We ran r2SCAN meta-GGA on GeSi$_{5}$N$_{8}$ (Pm, no. 6) and found that its calculated band gap is 4.45 eV.
We ran GLLB-SC on BeZnSeTe (P3m1, no. 156) (-1.5% biaxial strain parallel to (0001)) and found that its calculated band gap is 2.00 eV.
When Cs$_{6}$OCl$_{4}$ (R$\bar{3}$c, no. 167) is calculated with PBE0@PBE, the calculated band gap is 4.46 eV.
As measured, LaGaO3 (Pnma) at ambient pressure has a band gap of 4.4 eV. We ran GW (G0W0@PBE) on cubic perovskite LaGaO$_{3}$ (under 2 GPa) and found that its calculated band gap is 4.59 eV.
Measurements on Bi2O3 (α) find a band gap of 2.85 eV (indirect). We ran HSE06 hybrid DFT on Bi2O3 (P-4b2) and found that its calculated band gap is 1.36 eV.
In the lab, unstrained TiOsP (C22 (Fe2P type), P-62m) shows a band gap of 0 eV (a metal, no gap). We ran vdW-DF2 on TiOsP (P-62m) (-2% biaxial strain in the (10-10) plane) and found that its calculated band gap is 0.00 eV.
When LaYAl$_{2}$O$_{6}$ (R32, no. 155) is calculated with HSE06@PBE, the calculated band gap is 6.68 eV.
When Mg$_{3}$Zn$_{5}$SSe$_{7}$ (Pm, no. 6) (+1.5% biaxial strain parallel to (010)) is calculated with DFT (PBE), the calculated band gap is 1.44 eV.